{"compound": "Sn3HfSe8", "space_group": "Pm-3m", "system": "at 8 GPa", "method": "GGA-PBEsol", "N(E) within ~0.4 eV of E_F [states/eV per atom]": 0.653}
{"compound": "Si3Sb4", "space_group": "P63/m", "system": "+3% [1-100] uniaxial strain, lateral dimensions fixed", "method": "GGA-PBEsol", "remark": "doubtful", "N(E) within ~0.4 eV of E_F [states/eV per atom]": 0.307}
{"compound": "Sn2Hf3Se6Te4", "space_group": "P3m1", "system": "constrained to the Hf3Ti2Se6Te4 lattice", "method": "vdW-DF", "N(E) within ~0.4 eV of E_F [states/eV per atom]": 0.349}
{"compound": "LiTi2Se4", "space_group": "Fd-3m", "system": "on the lattice of LiTi2S4", "method": "TPSS", "remark": "doubtful", "N(E) within ~0.4 eV of E_F [states/eV per atom]": 0.465}
{"compound": "W2TeO9", "space_group": "P4/mmm", "method": "GGA-PBEsol", "N(E) within ~0.4 eV of E_F [states/eV per atom]": 0.177}
{"compound": "PtCoFe2", "space_group": "Amm2", "method": "GGA-PBE", "N(E) within ~0.4 eV of E_F [states/eV per atom]": 1.017, "DOS spin polarization near E_F [%]": -51.19, "highest spin moment of any atom [Bohr magnetons]": 2.831}
{"compound": "Mo2ZrHfSi2", "space_group": "Pmc21", "system": "(001) plane strained biaxially by +1.6%", "method": "DFT-LDA", "N(E) within ~0.4 eV of E_F [states/eV per atom]": 0.500}
{"compound": "VTi2ZrSi8", "space_group": "Pmm2", "method": "DFT-LDA", "N(E) within ~0.4 eV of E_F [states/eV per atom]": 0.408}
{"compound": "barium manganese arsenide (BaMn2As2)", "space_group": "I4/mmm", "system": "AFM, alternating (110) planes", "method": "GGA-PBE", "N(E) within ~0.4 eV of E_F [states/eV per atom]": 0.392, "highest spin moment of any atom [Bohr magnetons]": 3.498, "energy relative to the FM-initialized state [meV per Mn atom]": -114.1, "measured": "BaMn2As2 (tetragonal ThCr2Si2-type, I4/mmm): ordered moment 3.88 μB (for Mn, 10 K, neutron powder diffraction)"}
{"compound": "Hf3AlC2", "space_group": "P63/mmc", "system": "on the lattice of Ti3AlC2", "method": "DFT-LDA", "N(E) within ~0.4 eV of E_F [states/eV per atom]": 0.293}
{"compound": "Mo4Cr2CN5", "space_group": "P3m1", "method": "GGA-PBEsol", "N(E) within ~0.4 eV of E_F [states/eV per atom]": 0.542}
{"compound": "Ta2TiCN2", "space_group": "Cm", "method": "GGA-PBE", "N(E) within ~0.4 eV of E_F [states/eV per atom]": 0.391}
{"compound": "TiVO4", "space_group": "P21/c", "system": "-2.4% uniaxial strain along [100], other dimensions held", "method": "DFT-LDA", "N(E) within ~0.4 eV of E_F [states/eV per atom]": 0.439, "DOS spin polarization near E_F [%]": 74.64, "highest spin moment of any atom [Bohr magnetons]": 0.859}
{"compound": "SnMg14Sb", "space_group": "Amm2", "system": "(001) plane strained biaxially by -0.8%", "method": "GGA-PBEsol", "N(E) within ~0.4 eV of E_F [states/eV per atom]": 0.422, "mean biaxial stress (tension positive) [GPa]": -0.733}
{"compound": "WTa2Ge3", "space_group": "Cmcm", "method": "GGA-PBEsol", "N(E) within ~0.4 eV of E_F [states/eV per atom]": 0.656}
{"compound": "Zr7HfN8", "space_group": "C2/m", "method": "GGA-PBEsol", "N(E) within ~0.4 eV of E_F [states/eV per atom]": 0.318}
{"compound": "HfNbV2O8", "space_group": "C2/m", "system": "+2.4% biaxial strain in the (100) plane", "method": "GGA-PBE", "remark": "doubtful", "N(E) within ~0.4 eV of E_F [states/eV per atom]": 0.499, "DOS spin polarization near E_F [%]": 98.99, "strain energy per atom [meV per atom]": 11.01}
{"compound": "Cu6S5Se", "space_group": "P3m1", "method": "GGA-PBEsol", "N(E) within ~0.4 eV of E_F [states/eV per atom]": 0.739}
{"compound": "MoWNb2O8", "space_group": "C2/m", "system": "(100) plane strained biaxially by +0.8%", "method": "GGA-PBE", "N(E) within ~0.4 eV of E_F [states/eV per atom]": 0.458, "DOS spin polarization near E_F [%]": -4.06, "highest spin moment of any atom [Bohr magnetons]": 0.577, "strain energy per atom [meV per atom]": 1.116, "mean biaxial stress (tension positive) [GPa]": 1.967}
{"compound": "Chevrel phase Mo6LuS8", "method": "GGA-PBEsol", "remark": "doubtful", "N(E) within ~0.4 eV of E_F [states/eV per atom]": 0.270}
{"compound": "Al2B4N5As", "space_group": "Cm", "method": "rev-vdW-DF2", "remark": "doubtful: the cells may differ in a second way, such as a distortion that only some of them made, so their differences needn't come from the stated change", "N(E) within ~0.4 eV of E_F [states/eV per atom]": 0.058}
{"compound": "W3HfO8", "space_group": "P2/m", "method": "GGA-PBE", "N(E) within ~0.4 eV of E_F [states/eV per atom]": 0.410, "modulus of rigidity (Hill average) [GPa]": 111.0, "Hill-averaged Young's modulus [GPa]": 289.5}
{"compound": "Ga8TaTi4Sc", "space_group": "C2/m", "method": "LAK", "N(E) within ~0.4 eV of E_F [states/eV per atom]": 0.593}
{"compound": "Al2Zr4CN", "space_group": "P-3m1", "method": "GGA-PBE", "N(E) within ~0.4 eV of E_F [states/eV per atom]": 0.373}